Simulation summary

Calculations on ramsdellite-type titanium dioxide (under 5 GPa pressure) with r2SCAN+rVV10 yield a volume per atom of 10.5 Å^3/atom. Experimentally, TiO2 (Pnma) at ambient pressure has a volume of 11.43 Å³/atom (diffraction).

Calculations on BaAg2Si2 [I4/mmm, No. 139] (under biaxial strain of +2% in the (110) plane) with PET-OMat-S (machine-learned potential) yield a volume per atom of 22.6 Å^3/atom.

With HISS, we obtain for Cd3STeSe [Cm, No. 8] a volume per atom of 29.2 Å^3/atom.

With DFT-r2SCAN, we obtain for In5N2As3 [R3m, No. 160] (under 3 GPa pressure) a volume per atom of 22.0 Å^3/atom.

Calculations on RbBrF6 [R-3m] with DFT-PBEsol yield a volume per atom of 17.0 Å^3/atom.

With PET-MAD-S 1.6 (machine-learned potential), we obtain for AgCuZnPbTe4 [I-4] a volume per atom of 31.4 Å^3/atom.

With DFT-r2SCAN, we obtain for Cu3CdZn2O6 [P3m1, No. 156] a volume per atom of 12.2 Å^3/atom.

Calculations on In3GaSe2S2 [R3m, No. 160] (under biaxial strain of +1% in the (0001) plane) with rVV10 yield a volume per atom of 28.0 Å^3/atom.

With DFT (LDA), we obtain for ordered In0.75Al0.25As [P3m1, No. 156] a volume per atom of 26.2 Å^3/atom.

Calculations on elpasolite CLYC [Fm-3m, No. 225] with DFT-r2SCAN yield a volume per atom of 28.7 Å^3/atom. Experiment gives it a volume of 28.82 Å³/atom (diffraction).

Calculations on ZnBeAsH [P3m1, No. 156] with PET-OMat-S (machine-learned potential) yield a volume per atom of 12.8 Å^3/atom.

With DFT-r2SCAN, we obtain for CsK4CuO2Se [P4/mmm] (+0.75% uniaxial strain along [001]) a volume per atom of 29.2 Å^3/atom.

Calculations on Nb11Os [Immm, No. 71] with DFT-PBEsol yield a volume per atom of 17.1 Å^3/atom.

With PET-OMAD-S (machine-learned potential), we obtain for gallium(III) sulfide [Fddd, No. 70] a volume per atom of 18.7 Å^3/atom. As measured, Ga2S3 (Cc) has a volume of 21.34 Å³/atom (294 K, diffraction).

With DFT-HSE06, we obtain for ilmenite NiTiO3 [R-3] (-0.5% uniaxial strain along [0001]) (remark: not the ground state) a volume per atom of 10.0 Å^3/atom. In experiments on unstrained NiTiO3 (R-3), the volume is 10.08 Å³/atom (diffraction).

With DFT-r2SCAN, we obtain for ordered W0.5Mo0.5Pt [Pmmm, No. 47] a volume per atom of 15.3 Å^3/atom.

Calculations on tetragonal calcium chloride with WC yield a volume per atom of 27.8 Å^3/atom. Experiment gives CaCl2 (Pnnm) a volume of 28.09 Å³/atom (diffraction).

Calculations on chalcopyrite magnesium germanium arsenide (under 3 GPa pressure) with DFT-r2SCAN yield a volume per atom of 23.6 Å^3/atom.

With GFN1-xTB (tight binding), we obtain for beta-tin (under biaxial strain of -1.2% in the (100) plane) (remark: doubtful) a volume per atom of 22.6 Å^3/atom. In experiments on unstrained Sn (I41/amd), the volume is 27.05 Å³/atom (diffraction).

Calculations on chalcopyrite-type zinc silicon phosphide with AM05 yield a volume per atom of 18.9 Å^3/atom.

With OFR2, we obtain for Pd5In [P4/mmm, No. 123] a volume per atom of 15.5 Å^3/atom.

Calculations on Mg2CdZnO4 [I-42m, No. 121] with DFT-r2SCAN yield a volume per atom of 12.8 Å^3/atom.

With r2SCAN+D3(BJ)-ATM, we obtain for In2Ga3P4Sb [R3m, No. 160] (under biaxial strain of +1.6% in the (0001) plane) a volume per atom of 24.4 Å^3/atom.

Calculations on Zr2PdAu3 [P4mm, No. 99] with DFT-HSE06 yield a volume per atom of 18.2 Å^3/atom.